First-principles data

r2SCAN meta-GGA predicts that tetragonal Pd₆GaSe₂ in I4mm, #107 has a V/N of 17.1 A^3/atom. r2SCAN meta-GGA predicts that Pt3V2Se8 in Pbam has a V/N of 22.0 A^3/atom. r2SCAN meta-GGA predicts that rhombohedral Li₂BiWO₆ in R3, #146 has a V/N of 11.3 A^3/atom. r2SCAN meta-GGA gives orthorhombic LaRhAl₄ in Pmma, #51 a V/N of 19.1 A^3/atom. r2SCAN+rVV10 gives CH5ClN6 in P21/c a V/N of 10.2 A^3/atom. As measured, CH5ClN6 (P21/c) has a volume of 10.51 Å³/atom (153 K, diffraction). r2SCAN meta-GGA predicts that Na3Tl3IrO8 in R-3m has a V/N of 14.1 A^3/atom. r2SCAN meta-GGA gives tetragonal K₂NaMoO₃F₃ in P4₂nm, #102 a V/N of 14.7 A^3/atom. r2SCAN meta-GGA gives hexagonal Ta₄CuGaC₂ in P6̄m2, #187 a V/N of 13.9 A^3/atom. r2SCAN meta-GGA gives tetragonal Ca₃YMg₄ in P4/mmm, #123 a V/N of 30.4 A^3/atom. r2SCAN meta-GGA gives LaPtAs in P63/mmc a V/N of 22.6 A^3/atom. r2SCAN meta-GGA predicts that tetragonal CoRh₄Zn₂Sn in P4/mmm, #123 has a V/N of 14.0 A^3/atom. r2SCAN meta-GGA predicts that cubic CeRhSb in F4̄3m, #216 has a V/N of 23.9 A^3/atom. In experiments on CeRhSb (Pnma), the volume is 22.53 Å³/atom (293 K, diffraction). r2SCAN+rVV10 gives hexagonal Au₂Bi₃ in P6₃/mmc, #194 a V/N of 27.0 A^3/atom. r2SCAN meta-GGA predicts that monoclinic lithium pyrophosphate in P2₁/c, #14 has a V/N of 10.9 A^3/atom. Measurements on it find a volume of 10.96 Å³/atom (diffraction). r2SCAN meta-GGA gives La2Pt4InAl3 in P-4m2 a V/N of 20.3 A^3/atom. r2SCAN+rVV10 gives monoclinic CsHgBr₂F in P2₁/m, #11 a V/N of 29.8 A^3/atom.